Computed values

Q: What does DFT (r2SCAN) give for hexagonal CoNi (P-6m2, #187)?
A: The magnetic moment is 1.27 μB/atom.
Measurements on CoNi (alloy, Fm-3m) find a saturation moment per atom of 1.235 μB (magnetic induction).

Q: What does DFT (r2SCAN) give for orthorhombic CoN3Sr4 (Pmmm, #47)?
A: The formation energy is -0.63 eV/atom.

Q: What does B3LYP give for CaSmAlTiO6 (Pc) (remark: 4f moments left out)?
A: The magnetic moment is 0.00 μB/atom.

Task: estimate the r2SCAN+rVV10 result for monoclinic AlS3Ti (Cm, #8).
Answer: formation energy -1.44 eV/atom

Task: estimate the DFT (r2SCAN) result for a (0001)-oriented rhombohedral C2HfTi2 surface (R-3m, #166).
Answer: surface energy 1.79 J/m2

Task: estimate the r2SCAN+DMFT at 600 K with a fixed double counting result for orthorhombic FeMn2WZr2 (Cmcm, #63) (double counting: fixed, bands: r2scan, kelvin: 600).
Answer: magnetic ions' share of the states at the poorer edge of the gap by DMFT, taken as 0 if there is no gap or a wide band sets it 0.00 %

Q: What does DFT (r2SCAN) give for Al3TcO6 (P2/c)?
A: The magnetic moment is 0.00 μB/atom.

Q: What does DFT (PBEsol) give for cubic CNi2Sc4 (Fd-3m, #227)?
A: The volume is 15.7 Å³/atom.

Q: What does r2SCAN+U give for rhombohedral CrMoO3 (R-3, #148)?
A: The density is 6.02 g/cm³ and the energy above competing phases is 2 meV/atom.

Q: What does DFT (r2SCAN) give for hexagonal B8Ca15 (P-62m, #189) (ISPIN = 1)?
A: The formation energy is 0.02 eV/atom.

Task: estimate the DFT (r2SCAN) result for brezinaite (Cr3S4) (C2/m).
Answer: bulk modulus 70 GPa

Task: estimate the r2SCAN+U result for LiFeP2O7 (P-1).
Answer: bulk modulus 131 GPa